We ran PBE+D4 on GaP in R-3m (+1% biaxial strain in the (11-20) plane, other dimensions held) (remark: doubtful) and found that its electron band mass is 0.26 mₑ. Experimentally, GaP (F-43m) has an electron mass of 0.25 m_e (n-type, cyclotron mass, B along [100], pulsed-field cyclotron resonance).
We ran WC on CoAg in P-6m2, No. 187 and found that its N(E) within ~0.2 eV of EF is 1.177 states/eV per atom, its ⟨vF⟩ is 2.998 10⁵ m/s, its spin polarization near EF is -74.27 % and its maximum spin magnetic moment on a single atom is 1.777 μ_B.
We ran PET-MAD-S 1.6 (machine-learned potential) on gamma-molybdenum monocarbide and found that its E_form is -0.20 eV/atom. As measured, it has a formation enthalpy of -8.4 kJ/mol, or -0.0435 eV/atom (simple hexagonal, 298 K).
We ran DFT (PBE) on Ag3Cu3Sn2 in Pm, No. 6 (+1% equibiaxial strain in (100)) and found that its N(E) within ~0.2 eV of EF is 0.292 states/eV per atom, its total energy per atom referenced to zero strain is 0.802 meV atom⁻¹ and its mean in-plane normal stress in the tension-positive convention is 0.806 GPa.
We ran DFT (PBE) on face-centered cubic copper (+1.5% equibiaxial strain in (110)) and found that its mass per unit volume is 8.653 g/cc, its average nearest-neighbor distance ⟨dNN⟩ is 2.538 Å and its longest Cu–neighbour distance in the first coordination sphere is 2.607 Å. Experiment gives unstrained Cu (Fm-3m) a density of 8.89 g/cm³ (rolled).
When zinc blende SiGe (-0.8% equibiaxial strain in (110)) is calculated with DFT-LDA, the calculated band gap is 0.37 eV. As measured, Si0.5Ge0.5 (alloy, amorphous) has an optical gap of 1.45 eV (film, hydrogenated a-Si,Ge:H, about 50 at.% Ge, glow discharge, Tauc plot).
When stannite-type Cu2CoSiS4 (at 10 GPa) is calculated with DFT (PBEsol), the relative volume change is -8.364 %.
When InB3P4 in P-43m, No. 215 is calculated with PET-MAD-S 1.6 (machine-learned potential), the volume is 14.9 Å3/atom.
When wurtzite gallium(III) nitride in P63mc, No. 186 is calculated with PET-OMAD-S (machine-learned potential), the stiffness matrix element C44 is 87.39 GPa, the polycrystalline Poisson's ratio ν (Hill average) is 0.263, the Vickers hardness HV from an empirical formula is 15.47 GPa, the isotropic aggregate VP is 7.223 km s⁻¹, the aggregate shear-wave velocity VS is 4.095 km s⁻¹ and the Debye temperature from elastic constants is 602.6 K. Experimentally, it has a C44 of 105 GPa (wurtzite), a Poisson's ratio of 0.18 (single crystal, 298 K), a microindentation hardness of 12 GPa (300 K), a longitudinal speed of sound of 7.8 km/s (from the single-crystal elastic constants), a transverse speed of sound of 4.444 km/s (single crystal, average of measured single-crystal elastic constants) and a Debye temperature of 600 K (298 K).
When HfZr2VN4 in Pmm2 (+2.4% uniaxial strain along [010]) is calculated with r2SCAN meta-GGA, the N(E) within ~0.2 eV of EF is 0.304 states/eV per atom, the spin polarization near EF is 2.76 % and the maximum spin magnetic moment on a single atom is 2.084 μ_B.
We ran PET-MAD-S 1.6 (machine-learned potential) on B1 sodium bromide and found that its Debye temperature from elastic constants is 227.7 K. Experiment gives NaBr (Fm-3m) a Debye temperature of 225 K (from elastic constants at 4.2 K).
We ran DFT (PBE) on Sn2MgIn in Fm-3m and found that its mass per unit volume is 5.964 g/cc, its average nearest-neighbor distance ⟨dNN⟩ is 3.241 Å, its lattice constant a is 7.485 Å and its average Mg-site bond length (8 nearest neighbors) is 3.241 Å.
We ran DFT (PBE) on Al2SbAs in P-4m2, No. 115 and found that its electron band mass is 0.11 mₑ.
We ran DFT (PBEsol) on HfZrGe4Si2O16 in C2/m, No. 12 (-0.75% equibiaxial strain in (001)) and found that its lattice constant a is 8.828 Å, its lattice parameter b is 5.806 Å, its unit-cell parameter c is 10.09 Å, its mass per unit volume is 6.211 g/cc, its average nearest-neighbor distance ⟨dNN⟩ is 1.868 Å and its smallest first-neighbour distance of germanium is 1.882 Å.
When YSc4N5 in R-3m, No. 166 (+0.8% equibiaxial strain in (10-10)) is calculated with PET-MAD-S 1.6 (machine-learned potential), the volume is 12.1 Å3/atom.
We ran PET-OMat-S (machine-learned potential) on ZrWO5 in I4mm, No. 107 and found that its minimum optical phonon frequency ω_min at the Γ point (imaginary modes negative) is -167.2 cm-1.
We ran DFT-LDA on Ta2NbSi6 in C222, No. 21 (+1.5% equibiaxial strain in (001)) and found that its N(E) within ~0.2 eV of EF is 0.351 states/eV per atom.
When CoPt2Fe in I-4m2, No. 119 is calculated with DFT (PBEsol), the volume is 13.2 Å3/atom.
When Ti3V2N5 in R-3m (at 10 GPa) is calculated with r2SCAN meta-GGA, the relative volume change is -2.988 %.
We ran SevenNet-l3i5 (machine-learned potential) on Pb2AsTaS6 in C2/m and found that its G_VRH is 15.93 GPa, its E_VRH is 43.99 GPa, its polycrystalline Poisson's ratio ν (Hill average) is 0.380, its isotropic aggregate VP is 3.681 km s⁻¹, its aggregate shear-wave velocity VS is 1.617 km s⁻¹ and its Debye temperature from elastic constants is 189.8 K.
When L10 PdNi in P4/mmm is calculated with EAM (force field), the stiffness matrix element C44 is 79.22 GPa, the polycrystalline Poisson's ratio ν (Hill average) is 0.356, the isotropic aggregate VP is 4.601 km s⁻¹, the aggregate shear-wave velocity VS is 2.176 km s⁻¹ and the Debye temperature from elastic constants is 309.0 K.
When In4S5Se in C2, No. 5 (+0.8% equibiaxial strain in (010)) is calculated with DFT (PBE), the lattice constant a is 11.75 Å, the lattice parameter b is 6.637 Å, the unit-cell parameter c is 7.261 Å, the mass per unit volume is 4.916 g/cc, the average nearest-neighbor distance ⟨dNN⟩ is 2.598 Å and the smallest first-neighbour distance of selenium is 2.726 Å.
We ran DFT (PBE) on Zn6GaAl3O12 in Cm, No. 8 (uniaxially strained by +1% along [001]) and found that its reciprocal of the direction-averaged inverse hole effective mass is 1.159 mₑ, its total energy per atom referenced to zero strain is 0.408 meV atom⁻¹ and its longitudinal stress in uniaxial tension (+) or compression (−) is 1.209 GPa.
When NbTi2C2Si in P-6m2 is calculated with PET-OMat-S (machine-learned potential), the E_form is -0.78 eV/atom.